According to DFT-r2SCAN, the As_Te defect in B2 BaTe (1 in 16) has an a-axis length of 4.229 angstrom, an average bond length at the dopant site (8 nearest neighbors) of 3.582 angstrom and a change in cell volume per atom of -0.896 %.
According to DFT-r2SCAN, the C_Ge defect (site 2 of 6) in ordered Sn0.3Ge0.6Si0.1 in Cm (1 in 18) has an a-axis length of 13.62 angstrom, a cell length b of 4.140 angstrom, a unit-cell edge length c of 10.15 angstrom, an average bond length at the dopant site (4 nearest neighbors) of 2.080 angstrom and a change in cell volume per atom of -3.877 %.
According to DFT-r2SCAN, Mo substituting for Ta in TaWSi in Pnma (1 in 8) has an a-axis length of 6.801 angstrom, a cell length b of 3.363 angstrom, a unit-cell edge length c of 8.033 angstrom, an average bond length at the dopant site (15 nearest neighbors) of 2.979 angstrom and a change in cell volume per atom of -0.497 %.
At the DFT-PBEsol level, the Mo_Mn defect in MnNi6Ga in P4/mmm (1 in 4) shows an a-axis length of 3.532 angstrom, a unit-cell edge length c of 7.018 angstrom, an average bond length at the dopant site (12 nearest neighbors) of 2.490 angstrom and a change in cell volume per atom of 0.823 %.
According to DFT-PBEsol, a (100)-oriented slab of W2Pt4Ni3 (about 8 Å thick (on the ordered crystal's own axes)) has an a-axis length of 3.770 angstrom, a cell length b of 7.965 angstrom, an average nearest-neighbour interatomic distance of 2.512 angstrom and a separation of the outermost nuclei along the surface normal of 6.601 angstrom.
At the DFT-r2SCAN level, In substituting for Ga (site 3 of 6) in Ga6AlP6As in R3m (1 in 18) shows an a-axis length of 3.894 angstrom, a unit-cell edge length c of 66.77 angstrom, an average bond length at the dopant site (4 nearest neighbors) of 2.533 angstrom and a change in cell volume per atom of 1.173 %.
According to DFT-r2SCAN, the Ir_Ti defect in alpha-Ti in P6_3/mmc (1 in 36) has an a-axis length of 2.923 angstrom, a unit-cell edge length c of 4.633 angstrom, an average bond length at the dopant site (12 nearest neighbors) of 2.860 angstrom and a change in cell volume per atom of -1.008 %.
At the DFT-PBEsol level, MgV2O4 in R3m shows an a-axis length of 5.845 angstrom and a unit-cell edge length c of 14.74 angstrom.
At the DFT-r2SCAN level, the Tl_Sn defect (site 1 of 5) in Sn5Ge2Si5 in P1 (1 in 10) shows an a-axis length of 4.188 angstrom, a cell length b of 7.294 angstrom, a unit-cell edge length c of 11.16 angstrom, an average bond length at the dopant site (4 nearest neighbors) of 2.664 angstrom and a change in cell volume per atom of -0.009 %.
According to DFT-r2SCAN, RuZn3 in I4/mmm has an a-axis length of 3.744 angstrom, a unit-cell edge length c of 15.34 angstrom, a mass per unit volume of 9.180 g/cm^3, an average nearest-neighbour interatomic distance of 2.612 angstrom and a closest atom–atom distance of 2.592 angstrom. In experiments on it, a = 3.768, c = 15.548 Å (293 K, diffraction).
According to DFT-r2SCAN, Ga2AlAs3 in I-4m2 has an a-axis length of 4.012 angstrom and a unit-cell edge length c of 16.99 angstrom.
At the DFT-r2SCAN level, Cd substituting for Ga in IrPdCuGa in F-43m (1 in 8) shows an a-axis length of 6.021 angstrom, an average bond length at the dopant site (8 nearest neighbors) of 2.697 angstrom and a change in cell volume per atom of 1.353 %.
According to DFT-r2SCAN, VIr2Al8 in Immm has an a-axis length of 3.963 angstrom, a cell length b of 7.458 angstrom and a unit-cell edge length c of 11.11 angstrom.
According to DFT-r2SCAN, the Pt_Rh defect in CuRh2Se4 in I4_1/amd (1 in 8) has an a-axis length of 7.303 angstrom, a unit-cell edge length c of 10.34 angstrom, an average bond length at the dopant site (6 nearest neighbors) of 2.513 angstrom and a change in cell volume per atom of 0.710 %.
At the DFT-HSE06 level, SrTe3 in P-42_1m shows an a-axis length of 7.874 angstrom, a unit-cell edge length c of 4.279 angstrom, a mass per unit volume of 5.890 g/cm^3, an average nearest-neighbour interatomic distance of 2.970 angstrom and a mean nearest-neighbour distance of Te of 2.784 angstrom.
According to DFT-HSE06, the Y_In defect in corundum-type In2S3 (6.25% Y) has an a-axis length of 6.606 angstrom, a unit-cell edge length c of 17.73 angstrom, an average bond length at the dopant site (6 nearest neighbors) of 2.710 angstrom and a change in cell volume per atom of 0.926 %.
According to DFT-r2SCAN, SnCdSe2 in P4/mmm has an a-axis length of 4.141 angstrom and a unit-cell edge length c of 5.839 angstrom.
At the DFT-r2SCAN level, the Co_Cu defect in ScPd2Cu in P4/mmm (1 in 8) shows an a-axis length of 3.988 angstrom, a unit-cell edge length c of 3.741 angstrom, an average bond length at the dopant site (12 nearest neighbors) of 2.742 angstrom and a change in cell volume per atom of -0.439 %.
At the r2SCAN+rVV10 level, Sn2WMo2S10 in P1 shows an a-axis length of 5.676 angstrom, a cell length b of 6.438 angstrom and a unit-cell edge length c of 9.162 angstrom.
According to DFT-r2SCAN, InGa3Al2P6 in C2 has an a-axis length of 12.38 angstrom, a cell length b of 5.533 angstrom and a unit-cell edge length c of 7.831 angstrom.
According to DFT-r2SCAN, MgGa11Al2N4P10 in P1 has an a-axis length of 6.331 angstrom, a cell length b of 7.246 angstrom and a unit-cell edge length c of 11.76 angstrom.
According to DFT-r2SCAN, RuPtNi2Al4 in P4/mmm has an a-axis length of 4.170 angstrom and a unit-cell edge length c of 5.844 angstrom.
According to DFT-PBEsol, the Al_Ga defect (site 2 of 2) in Sc5Ga3 in C2/m (1 in 12) has an a-axis length of 8.006 angstrom, a cell length b of 13.88 angstrom, a unit-cell edge length c of 5.860 angstrom, an average bond length at the dopant site (9 nearest neighbors) of 2.909 angstrom and a change in cell volume per atom of 0.403 %.
According to DFT-HSE06, Al2S2Se in I4_1md has an a-axis length of 6.867 angstrom and a unit-cell edge length c of 10.46 angstrom.
At the DFT-r2SCAN level, the Ga_In defect in WZ InAs (1 in 18) shows an a-axis length of 4.292 angstrom, a unit-cell edge length c of 7.053 angstrom, an average bond length at the dopant site (4 nearest neighbors) of 2.494 angstrom and a change in cell volume per atom of -1.210 %.
At the DFT-r2SCAN level, the Sb_Si defect in cubic antiperovskite Ca3SiO (1 in 7) shows an a-axis length of 4.707 angstrom, an average bond length at the dopant site (12 nearest neighbors) of 3.394 angstrom and a change in cell volume per atom of 0.698 %.
According to DFT-r2SCAN, Au substituting for Hg in Mg2CdHgSe4 in I-42m (1 in 4) has an a-axis length of 6.021 angstrom, a unit-cell edge length c of 12.12 angstrom, an average bond length at the dopant site (4 nearest neighbors) of 2.605 angstrom and a change in cell volume per atom of -0.775 %.
At the DFT-r2SCAN level, the Fe_Pd defect in Pd3Se8 in R-3 (1 in 9) shows an a-axis length of 8.820 angstrom, a unit-cell edge length c of 10.36 angstrom, an average bond length at the dopant site (6 nearest neighbors) of 2.411 angstrom and a change in cell volume per atom of -2.543 %.
According to DFT-PBEsol, the S_O defect (2-fold site) in Ag3AsO4 in P-1 (1 in 16) has an a-axis length of 5.017 angstrom, a cell length b of 5.718 angstrom, a unit-cell edge length c of 9.717 angstrom, an average distance from the impurity site to its closest neighbour of 2.190 angstrom and a change in cell volume per atom of 3.269 %.
According to DFT-r2SCAN, the S_Te defect in Ag3TaSe2Te2 in Cmm2 (1 in 8) has an a-axis length of 8.702 angstrom, a cell length b of 9.149 angstrom, a unit-cell edge length c of 6.303 angstrom, an average bond length at the dopant site (4 nearest neighbors) of 2.496 angstrom and a change in cell volume per atom of -1.163 %.
According to DFT-r2SCAN, the Se_S defect in Sc4S in R-3m (1 in 7) has an a-axis length of 3.444 angstrom, a unit-cell edge length c of 33.61 angstrom, an average bond length at the dopant site (6 nearest neighbors) of 2.630 angstrom and a change in cell volume per atom of 0.778 %.
According to DFT-PBEsol, the La_Pu defect (6-fold site) in Pu5Os3 in C2/c (1 in 20) has an a-axis length of 12.20 angstrom, a cell length b of 10.49 angstrom, a unit-cell edge length c of 5.785 angstrom, an average bond length at the dopant site (6 nearest neighbors) of 3.028 angstrom and a change in cell volume per atom of 1.837 %.